Calculated properties

| Formula | Space group | Case | Theory | Remark | Result | experimental value |
|---|---|---|---|---|---|---|
| rhombohedral SbI$_3$ | R$\bar{3}$ | - | DFT-PBEsol | - | formation enthalpy -0.33 eV/atom | formation enthalpy = -100.4 kJ/mol, or -0.2601 eV/atom (298 K) |
| LiH$_3$Se$_2$O$_6$ | Pc | - | DFT-HSE06 | - | formation enthalpy -1.05 eV/atom | formation enthalpy = -1371.7 kJ/mol (single crystal, 298.15 K, solution calorimetry) |
| K2Hg(CN)4 | Fd-3m | - | DFT-r2SCAN | - | bulk modulus B 17 GPa | - |
| sulvanite Cu3NbSe4 | P-43m | - | optB88-vdW | - | average volume per atom 22.9 A^3/atom | - |
| ScGdO$_3$ | Pnma | with r2SCAN cell and atomic positions | B3LYP | - | calculated E$_g$^dir 6.40 eV | - |
| TiS$_3$ | P2$_1$/m | - | OFR2 | - | calculated E$_g$^dir 0.41 eV | band gap = 0.9 eV (77 K, photocurrent spectroscopy) |
| rubidium-intercalated graphite (RbC$_8$) | - | - | rVV10 | - | longitudinal sound speed 8.76 km s⁻¹; S-wave velocity V$_S$ 5.28 km s⁻¹; characteristic Debye temperature Θ 333 K | Debye temperature = 361.9 K (calorimetric, low-temperature calorimetry) |
| cubic MnKCs$_2$F$_6$ | - | - | DFT-PBE | - | magnetic moment 0.40 μB per atom | - |
| TbScO3 | Pnma | - | BLYP | - | average volume per atom 12.9 A^3/atom | volume = 12.39 Å³/atom (diffraction) |
| MnB$_4$ | P2$_1$/c | - | DFT-r2SCAN | - | c$_{44}$ 255 GPa; c$_{66}$ 242 GPa | - |
| WOCl$_4$ | I4 | - | PET-OMAD, harmonic, on a structure that the potential relaxed and DFT didn't | without LO-TO splitting | top zone-centre optical mode 776 cm^-1 | - |
| GaPd | P2$_1$3 | - | DFT-PBE | - | formation enthalpy -0.65 eV/atom | formation enthalpy = -143.2 kJ/mol (powder, direct synthesis calorimetry) |